| Formula | Symmetry | System | Method | Remark | Result | experiment |
|---|---|---|---|---|---|---|
| cubic CmPt<sub>2</sub> | Fd-3m | - | WC | - | total magnetic moment per atom 2.31 μB per atom | - |
| hexagonal Ru<sub>7</sub>Pt | P-6m2 | - | WC | - | calculated energy band gap 0.00 eV | - |
| PdPt4Ni3 | I4/mmm | - | MACE-MPA-0 (machine-learned potential) | - | formation energy from the elements -0.07 eV atom⁻¹ | - |
| monoclinic Lu<sub>2</sub>SSe<sub>2</sub> | C2 | - | PBEsol+D3(BJ) | doubtful: it includes the strain energy of another functional's geometry | formation energy from the elements -1.92 eV atom⁻¹ | - |
| tetragonal MnCoHfSi<sub>2</sub> | I-4m2 | - | HSE12s | - | calculated energy band gap 0.00 eV | - |
| hexagonal LaRh<sub>6</sub>Ge<sub>4</sub> | P-6m2 | - | GGA-PBEsol | - | N(E) within ~0.4 eV of E<sub>F</sub> 0.412 states/eV per atom | - |
| monoclinic Mg<sub>2</sub>PbZnTe<sub>4</sub> | Pm | - | r2SCAN meta-GGA | - | calculated lowest direct bandgap 1.812 eV | - |
| orthorhombic La<sub>2</sub>MnO<sub>4</sub> | Cmce | keeping the La<sub>2</sub>CuO<sub>4</sub> lattice | GGA-PBEsol | - | mean nearest-neighbor separation 2.138 Å; average of the 4 shortest interatomic distances from the Mn site 1.897 Å | - |
| SrHgIn3 | I4mm | on the lattice of SrCuIn3 | r2SCAN+D3(BJ)+SOC | - | calculated energy band gap 0.00 eV | - |
| monoclinic Mn<sub>7</sub>In<sub>2</sub>O<sub>6</sub> | C2/m | - | vdW-DF-C09 | - | N(E) within ~0.4 eV of E<sub>F</sub> 0.562 states/eV per atom; spin polarization near the Fermi level 12.05 %; max. atomic spin moment m<sub>s</sub> 4.048 μ_B | - |
| tetragonal WPd | P4/nmm | - | MS-PBEl | - | volume 15.2 Å3/atom | - |
| orthorhombic NbV<sub>2</sub>P | Cmcm | - | MS1 | - | N(E) within ~0.2 eV of E<sub>F</sub> 0.527 states/eV per atom | - |
| Hf2ZrNbO8 | C2/m | - | SevenNet-l3i5 (machine-learned potential) | - | K<sub>0</sub> 210 GPa | - |
| Ti3WRu3Co | P4mm | - | r2SCAN meta-GGA | - | N(E) within ~0.2 eV of E<sub>F</sub> 0.375 states/eV per atom; spin polarization near the Fermi level 15.55 %; VRH shear modulus G 112.3 GPa; Young's modulus (Voigt–Reuss–Hill average) 290.5 GPa; elastic constant C<sub>11</sub> 404.2 GPa; elastic constant C<sub>12</sub> 138.0 GPa | - |
| Cu6PNbS8 | P-4m2 | - | GGA-PBEsol | - | CBM effective mass 1.80 mₑ | - |
| Ti3Co2Ni | C2/c | - | vdW-DF | - | N(E) within ~0.4 eV of E<sub>F</sub> 0.754 states/eV per atom | - |
| Ta4FeP | P4/mcc | +2.4% biaxial strain in the (001) plane | PBEsol+DMFT | - | highest long-lived on-site d-electron moment in the paramagnetic (PM) phase 0.323 μ_B; max. instantaneous d moment 1.770 μ_B; QP mass enhancement 1.135 | - |
| monoclinic C<sub>14</sub>H<sub>8</sub>Se<sub>2</sub> | P2<sub>1</sub>/c | - | r2SCAN+D3(BJ) | - | a-axis length 11.84 Å; b 6.011 Å; unit-cell parameter c 8.152 Å; ρ<sub>calc</sub> 2.014 g/cc; mean nearest-neighbor separation 1.226 Å; angle β between the conventional lattice vectors a and c 108.2 ° | a = 12.037, b = 6.025, c = 8.42 Å (on the paper's own axes) |
| trigonal Sn<sub>6</sub>Ge<sub>5</sub>Si | P3m1 | -1.6% isotropic strain within the (0001) plane | SevenNet-l3i5 (machine-learned potential) | - | volume 28.9 Å3/atom | - |
| rhombohedral Hf<sub>2</sub>In<sub>2</sub>C | R-3m | - | PET-OMat-S (machine-learned potential) | - | volume 19.7 Å3/atom | - |
| CaSn2Te3 | Immm | - | WC | doubtful | harmonic average of the effective mass of holes over crystal directions 0.108 mₑ | - |
| tetragonal Ni<sub>4</sub>PtAl<sub>3</sub> | P4/mmm | - | HSE06 hybrid DFT | - | N(E) within ~0.2 eV of E<sub>F</sub> 0.280 states/eV per atom | - |
| orthorhombic Sr<sub>3</sub>NbN<sub>3</sub> | Cmcm | - | HSE06 hybrid DFT | - | a-axis length 9.115 Å; b 11.16 Å; unit-cell parameter c 5.516 Å; ρ<sub>calc</sub> 4.707 g/cc; mean nearest-neighbor separation 2.236 Å | - |
| orthorhombic TiNi<sub>3</sub> | Pmmn | - | MEAM (force field) | without LO-TO splitting | highest-frequency Γ mode without LO–TO splitting 313 cm^-1 | - |
| rutile WO<sub>2</sub> | - | +1% biaxial strain in (100), no Poisson relaxation | r2SCAN meta-GGA | - | mean nearest-neighbor separation 1.982 Å; shortest center-to-vertex distance in the W coordination polyhedron 1.982 Å; maximum distance from W to its first-shell neighbors 2.064 Å | - |
| rhombohedral Ta<sub>7</sub>Li<sub>6</sub> | R-3m | - | GGA-PBEsol | - | N(E) within ~0.4 eV of E<sub>F</sub> 0.786 states/eV per atom | - |
| cubic CaMgCo<sub>4</sub> | F-43m | - | SevenNet-0 (machine-learned potential) | - | volume 14.4 Å3/atom | - |
| Ti7Te | Fm-3m | at 9 GPa | HSE06 hybrid DFT | - | calculated energy band gap 0.00 eV | - |
| CuNiO2 | C2/m | spins 120° spiral | HSE06 hybrid DFT | doubtful | calculated energy band gap 2.27 eV | CuNiO2 (phase not stated): band gap = 2.4 eV (sol-gel film on p-Si) |
| CoIrHf3Si4 | Cm | - | optB86b-vdW | - | calculated energy band gap 0.00 eV | - |
| MgVF6 | P4/mmm | P4/mmm order with 67% unlike pairs | r2SCAN meta-GGA | - | ρ<sub>calc</sub> 2.817 g/cc; mean nearest-neighbor separation 1.845 Å | - |
| tetragonal CrRh<sub>2</sub>In | I4/mmm | - | GGA-PBEsol | - | N(E) within ~0.4 eV of E<sub>F</sub> 0.899 states/eV per atom; max. atomic spin moment m<sub>s</sub> 2.464 μ_B; magnetocrystalline anisotropy energy (positive for an easy axis) -0.185 meV per atom; magnetocrystalline anisotropy energy density (positive for an easy axis) -2.023 MJ/m³; orbital moment of the most magnetic element -0.012 μ_B | - |